Calculated properties

At the r2SCAN meta-GGA level, CrCo5Al6 (space group Cmmm) shows a shear modulus of 119 GPa, a Young's modulus of 285 GPa, a Poisson ratio of 0.20, a density of 5.94 g/cm³, a hydrostatic bulk modulus of 159 GPa and a universal anisotropy index of 0.44. According to r2SCAN meta-GGA, AuCrGeSe3 (space group Cmcm) has a shear modulus of 31.4 GPa, a Young's modulus of 79.5 GPa, a Poisson ratio of 0.27, a density of 7.17 g/cm³, a hydrostatic bulk modulus of 51.8 GPa and a universal anisotropy index of 1.1. According to r2SCAN meta-GGA, O6TeU (space group P2_1/c) has a shear modulus of 59.6 GPa, a Young's modulus of 123 GPa, a Poisson ratio of 0.04, a density of 6.52 g/cm³, a hydrostatic bulk modulus of 42.3 GPa and a universal anisotropy index of 2.4. According to r2SCAN meta-GGA, Fe3V2Zn (space group P4/mmm) has a shear modulus of 84.3 GPa, a Young's modulus of 208 GPa, a Poisson ratio of 0.23, a density of 7.44 g/cm³, a hydrostatic bulk modulus of 130 GPa and a universal anisotropy index of 0.31. At the r2SCAN meta-GGA level, FeCo3B4 (space group Pm) shows a shear modulus of 157 GPa, a Young's modulus of 400 GPa, a Poisson ratio of 0.27, a density of 7.46 g/cm³, a hydrostatic bulk modulus of 292 GPa and a universal anisotropy index of 0.28. According to r2SCAN meta-GGA, Ca2HfPt7P3 (space group I-4m2) has a shear modulus of 56.6 GPa, a Young's modulus of 152 GPa, a Poisson ratio of 0.35, a density of 12.8 g/cm³, a hydrostatic bulk modulus of 164 GPa and a universal anisotropy index of 0.03. At the r2SCAN meta-GGA level, Ga3Ni2Sr2 (space group C2/m) shows a shear modulus of 35.6 GPa, a Young's modulus of 90.9 GPa, a Poisson ratio of 0.28, a density of 5.92 g/cm³, a hydrostatic bulk modulus of 66.1 GPa and a universal anisotropy index of 1.2. According to r2SCAN meta-GGA, TCP (Ca3(PO4)2) (space group R-3m) has a shear modulus of 49.3 GPa, a Young's modulus of 129 GPa, a Poisson ratio of 0.31, a density of 3.48 g/cm³, a hydrostatic bulk modulus of 112 GPa and a universal anisotropy index of 0.58. In the lab, it shows a density of 3.452 g/cm³ (γ (tuite structure), synthetic, X-ray density, powder X-ray diffraction) and a bulk modulus of 100.2 GPa (powder, 300 K, synchrotron XRD in diamond-anvil cell to 40 GPa). In the lab, Ca3(PO4)2 (hexagonal, R3c) shows a Young's modulus of 100 GPa (ceramic).